Q: What does r2SCAN+rVV10 give for MoSn<sub>2</sub>Te<sub>5</sub> [P3]?
A: The enthalpy of formation is -0.21 eV atom⁻¹.

Task: estimate the r2SCAN+U+rVV10 result for Ga<sub>2</sub>O<sub>4</sub>SnV [C2/m].
Answer: maximum atomic magnetic moment μ<sub>max</sub> 2.02 Bohr magnetons, saturation magnetic polarisation J<sub>s</sub> 0.00 T, magnitude of the spin polarization at the Fermi level 0.00 % and magnetic energy difference ΔE = E<sub>other</sub> − E<sub>FM</sub> (lowest-energy other order) -74 meV per magnetic atom

Q: What does r2SCAN+U give for BaFe<sub>3</sub>NaO<sub>6</sub> [Ia-3]?
A: The enthalpy of formation is -1.84 eV atom⁻¹.

Task: estimate the r2SCAN result for rutile NbO2 [P42/mnm].
Answer: V/N 11.8 Å³ per atom
In the lab, NbO2 (I41/a) shows a volume of 11.69 Å³/atom (diffraction).